First-principles data

We ran r2SCAN+SOC on BeZn3SeTe3 (Cm, No. 8) and found that its formation enthalpy is -0.57 eV/atom.
We ran PET-OMat-S (machine-learned potential) on Hg5ZnS5Te (Cm) (on the lattice of Pb5ZnS5Te) (remark: without LO-TO splitting) and found that its maximum zone-center phonon frequency (no LO-TO splitting) is 297 1/cm.
We ran PBEsol on HfPt2Au (P4/mmm, No. 123) (lattice fixed to that of HfPt2Ni) and found that its density of states within about 0.2 eV of the Fermi energy is 1.068 states/eV per atom, its average vF is 2.075 10⁵ m/s, its intraband plasma frequency ωp (isotropic average) is 3.412 eV, its in-plane Drude plasma frequency is 2.985 eV, its Drude ħω_p (c-axis component) is 4.135 eV and its orientation-averaged ρλ product is 11.32 10⁻¹⁶ Ω m².
We ran r2SCAN+D3(BJ) on Hf2NbSe2Te4 (P3m1) (+1% uniaxial strain along [11-20]) and found that its volume per atom is 27.6 Å^3/atom.
We ran N12 on Rh2PtAl (P4/mmm, No. 123) and found that its volume per atom is 14.0 Å^3/atom.
When LiZrSe2 (P-3m1, No. 164) is calculated with r2SCAN-L, the volume per atom is 20.1 Å^3/atom.
We ran HSE06 on Ag2ZnSnSe3S (Cm, No. 8) and found that its formation enthalpy is -0.46 eV/atom.
We ran r2SCAN on ordered Zr0.5Ti0.5Si2 (C2/m, No. 12) and found that its density of states within about 0.2 eV of the Fermi energy is 0.555 states/eV per atom, its intraband plasma frequency ωp (isotropic average) is 5.494 eV and its orientation-averaged ρλ product is 11.18 10⁻¹⁶ Ω m².
We ran PET-MAD-S 1.6 (machine-learned potential) on ordered Sr0.5Ca0.5Ag (Fm-3m, No. 225) and found that its modulus of rigidity (Hill average) is 15.76 GPa, its isotropic Young's modulus in the Voigt–Reuss–Hill (VRH) scheme is 41.68 GPa, its elastic stiffness coefficient c11 is 57.93 GPa, its elastic stiffness coefficient c12 is 29.58 GPa, its elastic stiffness coefficient c44 is 16.92 GPa and its Poisson's ratio (Voigt–Reuss–Hill average) is 0.322.
When ordered Sn0.125Ge0.125Si0.75 (Cm, No. 8) is calculated with r2SCAN0, the theoretical band gap is 1.57 eV.
When B2PBi (R3m, No. 160) (lattice fixed to that of B2PSb) is calculated with HSE06, the theoretical band gap is 0.41 eV.
When BaHgGa2Al (I-4m2) (on the lattice of BaZnGa2Al) is calculated with HSE06 (remark: without LO-TO splitting), the maximum zone-center phonon frequency (no LO-TO splitting) is 244 1/cm.
As measured, GeSe (Pnma) has a volume of 22.91 Å³/atom (diffraction). We ran LDA on GeSe (R-3m, No. 166) and found that its volume per atom is 22.3 Å^3/atom.
When Ru2Pt (R32) is calculated with optB88-vdW, the volume per atom is 14.4 Å^3/atom.
When Ra2LaBiO6 (C2/m, No. 12) is calculated with PBEsol, the lowest zone-centre optic mode frequency (negative when imaginary) is 47.82 1/cm, the average ε∞ is 5.038 and the mean long-wavelength refractive index is 2.245.
We ran HSE06 on In2Al4P5As (P3m1, No. 156) (lattice fixed to that of Ga2Al4P5As) and found that its theoretical smallest valence-to-conduction band gap at the same k-point is 2.836 eV.